Simulation summary

tetragonal O$_2$Zr, -3.6% (001) biaxial strain
functional: HSE06
calculated minimum vertical band gap: 6.113 eV
expt.: O2Zr (tetragonal, P42/nmc): smallest direct gap = 5.87 eV (film, nanostructure, 5 nm layers in Al2O3 nanolaminate, Al2O3 absorption subtracted, optical transmission and reflection)

GaLiTe$_2$ (R$\bar{3}$m, rhombohedral)
functional: PBE
formation energy from the elements: -0.45 eV per atom

AgCl$_6$Li$_5$ (P$\bar{3}$m1, trigonal), ε = -4.5% along [1$\bar{1}$00], all other strain components zero
functional: PBEsol
calculated minimum vertical band gap: 3.429 eV

N$_8$Si$_3$Sn$_3$ (Pm, monoclinic)
functional: r2SCAN
a: 8.207 angstrom
b-axis lattice constant: 3.142 angstrom
unit-cell edge length c: 8.230 angstrom
volumetric mass density: 4.941 g/cm3
average nearest-neighbor distance: 1.813 angstrom
β angle of the conventional unit cell: 119.0 degrees

alpha-Sn (Fd-3m)
functional: PBEsol
remark: without LO-TO splitting
maximum zone-center phonon frequency (no LO-TO splitting): 184 cm-1
expt.: Sn (alpha (diamond cubic), Fd-3m): highest zone-centre phonon = 196.7 cm⁻¹ (film, 300 K, Raman mapping)

InBPAs (R3m)
functional: PET-OMat-S+D3(BJ) (machine-learned potential)
remark: without LO-TO splitting
maximum zone-center phonon frequency (no LO-TO splitting): 708 cm-1

CdLi$_2$Pb (Fm$\bar{3}$m, cubic)
functional: PBE
bulk modulus B: 31 GPa

AlO$_3$Sc (C2/m, monoclinic), -1% [010] uniaxial strain
functional: MACE-MPA-0 (machine-learned potential)
atomic volume: 10.6 Å³ per atom
expt.: unstrained AlO3Sc (Pnma): volume = 9.30 Å³/atom (293 K, diffraction)

N$_5$Nb$_3$Ta$_2$ (P$\bar{6}$m2, hexagonal), +0.8% (0001) biaxial strain
functional: PET-OMat-S (machine-learned potential)
atomic volume: 11.2 Å³ per atom

C$_3$NbTaV (P3m1, trigonal)
functional: r2SCAN
atomic volume: 10.5 Å³ per atom

monoclinic NbTe2 (C2/m), at 3 GPa
functional: optB88-vdW
density of states at the Fermi energy: 0.400 states/eV per atom

STeW (R3m, rhombohedral), under 4 GPa
functional: vdW-DF-cx
electron band mass: 0.41 m_e

MoO$_6$W (P4mm, tetragonal)
functional: PET-OMAD-S (machine-learned potential)
atomic volume: 13.9 Å³ per atom

Ge$_3$Se$_4$Sn (Cmmm, orthorhombic)
functional: PET-OMat-S (machine-learned potential)
Hill shear modulus: 30.54 GPa
VRH Young's modulus: 77.18 GPa
Poisson's ratio (Voigt–Reuss–Hill average): 0.264
polycrystalline longitudinal elastic wave velocity v$_l$: 4.103 km/s
aggregate shear-wave velocity V$_S$: 2.325 km/s
Θ$_D$ (elastic): 267.0 K

SmSr (R$\bar{3}$m, rhombohedral)
functional: MACE-MPA-0 (machine-learned potential)
Hill shear modulus: 9.81 GPa
VRH Young's modulus: 25.43 GPa
C$_{11}$: 45.02 GPa
C$_{12}$: 12.75 GPa
C$_{13}$: 5.97 GPa
C$_{33}$: 47.57 GPa

Ag$_2$CoCu (Pmm2, orthorhombic), (001) biaxial strain, ε$_∥$ = +3%, ε$_⊥$ = 0
functional: PBEsol
remark: doubtful
mean Fermi speed: 2.549 10⁵ m/s
E$_{strained}$ − E$_{unstrained}$: 23.18 meV per atom